According to rev-vdW-DF2, ordered WS₁.₅Te₀.₅ (P3m1) has an a-axis length of 3.256 angstrom, a c lattice constant of 12.82 angstrom, a calculated density of 8.349 g/cm^3, an average nearest-neighbor distance of 2.476 angstrom and a mean interatomic distance between tungsten and its 6 nearest neighbouring atoms of 2.501 angstrom.
Measurements on NbP (I41md) find a = 3.332 Å and a density of 6.5 g/cm³ (tetragonal, 298 K). According to PBEsol, niobium phosphide (I4₁md) has an a-axis length of 3.319 angstrom, a c lattice constant of 11.28 angstrom, a calculated density of 6.618 g/cm^3, an average nearest-neighbor distance of 2.518 angstrom and a mean interatomic distance between phosphorus and its 6 nearest neighbouring atoms of 2.522 angstrom.
At the r2SCAN+D3(BJ) level, an isolated sheet of gallium(II) sulfide shows an a-axis length of 3.575 angstrom, an average nearest-neighbor distance of 2.327 angstrom and a geometric thickness (center to center of the outermost atoms) of 4.587 angstrom.
According to r2SCAN+D3(BJ), an isolated sheet of bismuth sulfide (180°-twisted bilayer, S-on-Bi stacking) has an a-axis length of 4.009 angstrom, an average nearest-neighbor distance of 2.773 angstrom, a geometric thickness (center to center of the outermost atoms) of 16.02 angstrom and a center-to-center interlayer distance of 9.417 angstrom.
When VO2 (P42/mnm) is measured, a = 4.53, c = 2.869 Å (rutile, high-temperature tetragonal phase) and the density is 4.65 g/cm³ (C4 (rutile type)). According to PBEsol, rutile VO2 (P42/mnm) has an a-axis length of 4.554 angstrom, a c lattice constant of 2.816 angstrom, a calculated density of 4.716 g/cm^3, an average nearest-neighbor distance of 1.913 angstrom and a mean interatomic distance between vanadium and its 6 nearest neighbouring atoms of 1.917 angstrom.
At the rev-vdW-DF2 level, a sheet of WTe2 (two layers, parallel, Te over a hollow) shows an a-axis length of 3.550 angstrom, an average nearest-neighbor distance of 2.742 angstrom, a geometric thickness (center to center of the outermost atoms) of 10.76 angstrom and a center-to-center interlayer distance of 7.114 angstrom.
At the PBE+D3(BJ) level, an isolated sheet of ordered InSe₀.₅S₀.₅ (bilayer, one layer rotated by 180°, Se at the hollow site) shows an a-axis length of 3.942 angstrom, an average nearest-neighbor distance of 2.594 angstrom, a geometric thickness (center to center of the outermost atoms) of 13.41 angstrom and a center-to-center interlayer distance of 8.143 angstrom.
According to PBE+D3(BJ), an isolated sheet of Sb₂Se₂Te (180°-twisted bilayer, Se-on-Te stacking) has an a-axis length of 4.081 angstrom, an average nearest-neighbor distance of 2.904 angstrom, a geometric thickness (center to center of the outermost atoms) of 17.59 angstrom and a center-to-center interlayer distance of 10.61 angstrom.
According to PBEsol, HfYC₄ (Pmmm) has an a-axis length of 2.733 angstrom, a b of 3.615 angstrom, a c lattice constant of 6.120 angstrom, a calculated density of 8.664 g/cm^3, an average nearest-neighbor distance of 1.887 angstrom and a mean interatomic distance between hafnium and its 12 nearest neighbouring atoms of 2.388 angstrom.
At the LDA level, ordered KCl₀.₅I₀.₅ (C2/m) shows an a-axis length of 15.02 angstrom, a b of 4.540 angstrom, a c lattice constant of 7.923 angstrom, a calculated density of 3.005 g/cm^3, an average nearest-neighbor distance of 3.143 angstrom and an angle between the a and c axes of the conventional cell of 100.3 °.
According to PBE+D3(BJ), a sheet of Ga2TeSe (two layers, turned 180°, Se over a hollow) has an a-axis length of 3.938 angstrom, an average nearest-neighbor distance of 2.519 angstrom, a geometric thickness (center to center of the outermost atoms) of 12.95 angstrom and a center-to-center interlayer distance of 8.042 angstrom.
In experiments on CaCl2 (Pnnm), the density is 2.1 g/cm³ (298 K). According to PBEsol, calcium chloride (Fm3̄m) has an a-axis length of 6.629 angstrom, a calculated density of 2.530 g/cm^3, an average nearest-neighbor distance of 2.870 angstrom and a mean interatomic distance between calcium and its 8 nearest neighbouring atoms of 2.870 angstrom.
According to PBEsol, ZrTiSi2 (Pmn21) has an a-axis length of 3.702 angstrom, a b of 6.696 angstrom, a c lattice constant of 5.140 angstrom, a calculated density of 5.090 g/cm^3, an average nearest-neighbor distance of 2.526 angstrom and a mean interatomic distance between titanium and its 7 nearest neighbouring atoms of 2.631 angstrom.
At the r2SCAN+rVV10 level, an isolated sheet of Ge₂Sb₂S₅ (2L, θ = 180°, S atop S) shows an a-axis length of 3.842 angstrom, an average nearest-neighbor distance of 2.668 angstrom, a geometric thickness (center to center of the outermost atoms) of 29.11 angstrom and a center-to-center interlayer distance of 16.39 angstrom.
At the PBE level, ordered Hf₀.₅Zr₀.₅N (C2/m) shows an a-axis length of 10.71 angstrom, a b of 3.232 angstrom, a c lattice constant of 5.607 angstrom, a calculated density of 10.35 g/cm^3, an average nearest-neighbor distance of 2.271 angstrom and an angle between the a and c axes of the conventional cell of 100.1 °.
At the r2SCAN+D3(BJ) level, an isolated sheet of tantalum disulfide (bilayer, parallel stacking, S above subsurface S) shows an a-axis length of 3.369 angstrom, an average nearest-neighbor distance of 2.466 angstrom, a geometric thickness (center to center of the outermost atoms) of 8.985 angstrom and a center-to-center interlayer distance of 5.949 angstrom.
According to PBEsol, ordered W₀.₇₅Mo₀.₂₅ (P2/m) (remark: doubtful: the k-mesh, or the interpolation on it, may be too coarse) has an a-axis length of 2.735 angstrom and a b of 4.442 angstrom.
At the PBE level, Mo₂NbTi (C2/m) shows an a-axis length of 5.629 angstrom, a b of 8.830 angstrom, a c lattice constant of 2.826 angstrom, a calculated density of 8.430 g/cm^3, an average nearest-neighbor distance of 2.724 angstrom and an angle between the a and c axes of the conventional cell of 111.1 °.
According to PBE+D3(BJ), an isolated sheet of SnSSe (180°-twisted bilayer, Se-on-Sn stacking) has an a-axis length of 3.742 angstrom, an average nearest-neighbor distance of 2.639 angstrom, a geometric thickness (center to center of the outermost atoms) of 9.066 angstrom and a center-to-center interlayer distance of 5.988 angstrom.
According to PBE+D3(BJ), a sheet of CdF2 (two layers, turned 180°, F over F) has an a-axis length of 3.540 angstrom, an average nearest-neighbor distance of 2.279 angstrom, a geometric thickness (center to center of the outermost atoms) of 7.085 angstrom and a center-to-center interlayer distance of 5.065 angstrom.
According to PBE+D3(BJ), an isolated sheet of B₂S₂Te (2L, θ = 180°, S atop S) has an a-axis length of 3.097 angstrom, an average nearest-neighbor distance of 2.044 angstrom, a geometric thickness (center to center of the outermost atoms) of 16.51 angstrom and a center-to-center interlayer distance of 10.02 angstrom.
At the rev-vdW-DF2 level, a sheet of PbBi2Te4 (two layers, parallel, Te over a deeper Te) shows an a-axis length of 4.453 angstrom, an average nearest-neighbor distance of 3.146 angstrom, a geometric thickness (center to center of the outermost atoms) of 25.47 angstrom and a center-to-center interlayer distance of 14.10 angstrom.
According to PBEsol, NbLiNCl (P6̄m2) has an a-axis length of 3.058 angstrom, a c lattice constant of 13.05 angstrom, a calculated density of 4.692 g/cm^3, an average nearest-neighbor distance of 2.229 angstrom and a mean interatomic distance between niobium and its 6 nearest neighbouring atoms of 2.356 angstrom.
According to r2SCAN+D3(BJ), an isolated sheet of Bi₂SeTe₂ (180°-twisted bilayer, Te-on-Se stacking) has an a-axis length of 4.290 angstrom, an average nearest-neighbor distance of 3.016 angstrom, a geometric thickness (center to center of the outermost atoms) of 18.67 angstrom and a center-to-center interlayer distance of 11.25 angstrom.